BaLaGaO4 in No. 62
functional: HSEsol
computed smallest valence-to-conduction band separation at the same k-point: 5.63 eV
D_calc: 6.45 g/cm^3
ΔE vs. competing phases: 29 meV per atom

trirutile-type MgTa2O6
functional: r2SCAN meta-GGA
computed smallest valence-to-conduction band separation at the same k-point: 3.44 eV
measured: band gap 4.28 eV (absorption edge in optical transmission)

HfZr3O8 in I-42m
functional: HSE06 hybrid DFT
computed smallest valence-to-conduction band separation at the same k-point: 5.88 eV

Li2ScInBr6 in P-3
functional: HSE06 hybrid DFT
computed smallest valence-to-conduction band separation at the same k-point: 3.57 eV

CrVO4 in No. 33
functional: r2SCAN+U
computed smallest valence-to-conduction band separation at the same k-point: 1.06 eV

OsBe3 in No. 139
functional: HSE06 hybrid DFT
computed smallest valence-to-conduction band separation at the same k-point: 1.83 eV

tetragonal TlInSe2
functional: HSE06 hybrid DFT
computed smallest valence-to-conduction band separation at the same k-point: 1.24 eV
D_calc: 6.80 g/cm^3
ΔE vs. competing phases: -49 meV per atom
measured: smallest direct gap 1.36 eV (TlSe type, single crystal, forbidden direct transition, extrapolated to zero pressure, optical absorption), density 7.18 g/cm³ (tetragonal, single crystal, 293 K)

AgBi3S5 in No. 12
functional: HSE06 hybrid DFT
computed smallest valence-to-conduction band separation at the same k-point: 1.14 eV
measured: band gap 0.6 eV (polycrystal, 295 K, diffuse reflectance absorption edge)

Cs2AgNbSe4 in Fddd
functional: HSE06 hybrid DFT
computed smallest valence-to-conduction band separation at the same k-point: 2.44 eV

Ba6V2W2O17 in R3m
functional: HSE06 hybrid DFT
computed smallest valence-to-conduction band separation at the same k-point: 3.61 eV

Y7Ir5Te8 in No. 38
functional: HSE06 hybrid DFT
computed smallest valence-to-conduction band separation at the same k-point: 0.99 eV

CaCrO2 in No. 123
functional: r2SCAN+U
computed smallest valence-to-conduction band separation at the same k-point: 1.77 eV

Li4IrO4 in No. 47
functional: HSE06 hybrid DFT
computed smallest valence-to-conduction band separation at the same k-point: 1.55 eV
D_calc: 4.94 g/cm^3

NbTeIBr2 in No. 13
functional: HSE06 hybrid DFT
computed smallest valence-to-conduction band separation at the same k-point: 1.38 eV
computed band gap including spin-orbit coupling: 1.32 eV

TlY2Cl7 in P1
functional: HSE06 hybrid DFT
computed smallest valence-to-conduction band separation at the same k-point: 5.47 eV
D_calc: 3.43 g/cm^3
measured: TlY2Cl7 (phase not stated): density 3.77 g/cm³ (single crystal, 5% Ce-doped)

NaBiTi2O6 in No. 26
functional: HSE06 hybrid DFT
computed smallest valence-to-conduction band separation at the same k-point: 3.85 eV
measured: Bi0.5Na0.5TiO3 (rhombohedral perovskite, R3c): band gap 3.3 eV

Mg4CdS5 in I4/m
functional: HSE06 hybrid DFT
computed smallest valence-to-conduction band separation at the same k-point: 3.29 eV

MgSnN2 in Pmc21
functional: r2SCANh
computed smallest valence-to-conduction band separation at the same k-point: 2.10 eV
D_calc: 5.16 g/cm^3
ΔE vs. competing phases: 5 meV per atom
measured: MgSnN2 (alloy, Fm-3m): band gap 2.3 eV

LaTh2PS4 in No. 33
functional: HSE06 hybrid DFT
computed smallest valence-to-conduction band separation at the same k-point: 1.28 eV
computed band gap including spin-orbit coupling: 1.20 eV

KNaY2Te4 in No. 166
functional: HSE06 hybrid DFT
computed smallest valence-to-conduction band separation at the same k-point: 2.99 eV

KZn2(BO3)Cl2 in No. 155
functional: HSE06 hybrid DFT
computed smallest valence-to-conduction band separation at the same k-point: 5.99 eV

Sr2CdSb2 in No. 36
functional: HSE06 hybrid DFT
computed smallest valence-to-conduction band separation at the same k-point: 1.27 eV
D_calc: 5.17 g/cm^3

SbTeI in No. 12
functional: HSE06 hybrid DFT
computed smallest valence-to-conduction band separation at the same k-point: 1.54 eV

tetragonal AgInSe2
functional: HSE06 hybrid DFT
computed smallest valence-to-conduction band separation at the same k-point: 0.92 eV
measured: band gap 1.2 eV (chalcopyrite, 298 K)